Calculated properties

## aluminum vanadate [P3121]
r2SCAN results
enthalpy of formation: -2.8 eV atom⁻¹

## Li6Co3I14 [P-1]
r²SCAN+rVV10 results
enthalpy of formation: -0.8 eV atom⁻¹

## ScCrAl [Imma]
PBE results
density: 3.96 g/cm^3
decomposition energy (negative if stable): 86 meV atom⁻¹
cohesive energy (E_coh): 4.11 eV atom⁻¹
total density of states (TDOS) at EF: 0.94 per eV per atom

## NbMoCl6 [C2]
r²SCAN+U+rVV10 results
remark: the magnetic order is undecided
magnetic moment: 0.1 Bohr magnetons per atom

## Ba2Co2O5 [P4/mmm], double counting: following, kelvin: 600
PBEsol+DMFT at 600 K, paramagnetic results
DMFT spectral gap in the paramagnetic state: 1.5 eV
largest long-time local moment (z component, paramagnetic DMFT): 3.6 μ_B
maximum DMFT instantaneous local moment √⟨m_z²⟩: 3.67 μ_B

## CoFeVO4 [Imma]
r2SCAN results
volume per atom: 10 Å3/atom

## W3CrB2 [Fmm2], no spin
r2SCAN results
enthalpy of formation: -0.2 eV atom⁻¹

## Ca2MgFeSn2 [P4/nmm]
r2SCAN results
density: 4.31 g/cm^3
decomposition energy (negative if stable): 118 meV atom⁻¹
cohesive energy (E_coh): 3.30 eV atom⁻¹
total density of states (TDOS) at EF: 0.08 per eV per atom

## Hg2IBr3 [P21]
r²SCAN+rVV10 results
enthalpy of formation: -0.5 eV atom⁻¹

## UPH [P-6m2]
r²SCAN+rVV10 results
enthalpy of formation: -0.9 eV atom⁻¹

## V4Co2Ni3Si3 [Amm2]
r2SCAN results
magnetic moment: 0.0 Bohr magnetons per atom

## KNaSe [Pnma]
r²SCAN+rVV10 results
shear modulus G: 15 GPa
Young's modulus E: 38 GPa

## BaTb2NiO5 [Immm]
r²SCAN+rVV10 results
remark: 4f moments left out
largest atomic magnetic moment: 1.53 μ_B
volume magnetization μ0M: 0.00 T
E(lowest non-FM order) − E(FM): -90 meV per magnetic atom

## K2HgSe2 [I4/mmm]
r²SCAN+rVV10 results
density: 3.95 g/cm^3
decomposition energy (negative if stable): 19 meV atom⁻¹
cohesive energy (E_coh): 2.57 eV atom⁻¹

## L12 Fe3Ga [Pm-3m]
r2SCAN results
density: 8.16 g/cm^3
decomposition energy (negative if stable): -30 meV atom⁻¹
cohesive energy (E_coh): 4.33 eV atom⁻¹
total density of states (TDOS) at EF: 0.39 per eV per atom

## LaZn3P3 [R3m]
r²SCAN+rVV10 results
magnetic moment: 0.0 Bohr magnetons per atom

## UAu2Al2 [P-3m1]
r2SCAN results
volume per atom: 22 Å3/atom

## WFe2 Laves phase, no spin
r2SCAN results
volume per atom: 12 Å3/atom

## CsPbScSe3 [Cmcm]
r²SCAN+rVV10 results
enthalpy of formation: -1.4 eV atom⁻¹

## PtHg4 [Im-3m]
PBE results
magnetic moment: 0.0 Bohr magnetons per atom

## PaNiP [I41md]
r2SCAN results
density: 10.61 g/cm^3
decomposition energy (negative if stable): 19 meV atom⁻¹
cohesive energy (E_coh): 5.96 eV atom⁻¹
total density of states (TDOS) at EF: 0.53 per eV per atom

## MgCoFe4O8 [R3m]
r²SCAN+U results
magnetic moment: 0.5 Bohr magnetons per atom

## rubidium lanthanum tungstate [P4/nnc]
HSE06 results
volume per atom: 17 Å3/atom
observed: RbLaW2O8 (C2/m): volume = 14.68 Å³/atom (diffraction)

## rubidium diuranate [C2/m]
r2SCAN results
enthalpy of formation: -3.0 eV atom⁻¹
observed: Rb2U2O7 (phase not stated): formation enthalpy = -3232 kJ/mol (298.15 K, solution calorimetry)